Calculated properties

We ran PBEsol on Au2HPS4 [P1] and found that its V/N is 21.7 Å³/atom.

We ran r2SCAN+D3(BJ)-ATM on ordered Hf0.25Ti0.75Sn2 [P422, tetragonal] (remark: doubtful: the cell and its end members may not have kept one structure) and found that its ΔH_mix relative to HfSn2 (I4/mcm) and TiSn2 (I4/mcm) is 4.551 meV per atom.

When Pt2Si [I4/mmm] is calculated with optB88-vdW, the V/N is 16.1 Å³/atom. Experiment gives it a volume of 15.49 Å³/atom (diffraction).

When LiTlZrF6 [P312, trigonal] is calculated with r2SCAN+rVV10, the electron effective mass is 1.22 m0.

When CaLaSe2 [P4/mmm, tetragonal] is calculated with MACE-MPA-0 (machine-learned potential), the formation enthalpy is -1.98 eV per atom.

When Ca3GaO [Pm-3m, cubic] ((001) biaxial strain, ε = +1.6%) is calculated with LDA (remark: doubtful), the lowest optical-branch frequency at the BZ center (negative for an imaginary mode) is 106.8 cm⁻¹.

We ran EAM (force field) on PtAl5 [C2/m, monoclinic] (remark: without LO-TO splitting) and found that its ω_max(Γ) is 324 cm⁻¹.

When MnGa [Cmcm, orthorhombic] is calculated with PBEsol+SOC, the N(E) within ~0.2 eV of EF is 0.719 states/eV per atom, the largest local magnetic moment (spin contribution) is 2.953 Bohr magnetons and the largest absolute orbital contribution to an atom's magnetic moment is 0.012 Bohr magnetons.

We ran G0W0+BSE on Li2NaTaS4 [P-42m] and found that its lowest direct exciton binding energy is 2.034 eV, its lowest bright exciton energy is 4.349 eV and its n_BSE(589 nm) is 1.760.

When LiNiAl2 [Fm-3m, cubic] is calculated with MS0, the N(E) within ~0.2 eV of EF is 0.242 states/eV per atom and the mean Fermi velocity ⟨vF⟩ is 9.598 10⁵ m/s.

We ran r2SCAN+rVV10 on NaInI4 [I-4, tetragonal] and found that its formation enthalpy is -1.12 eV per atom.

When K2TlAsBr6 [R3, rhombohedral] is calculated with MS-PBEl, the electron effective mass is 0.49 m0.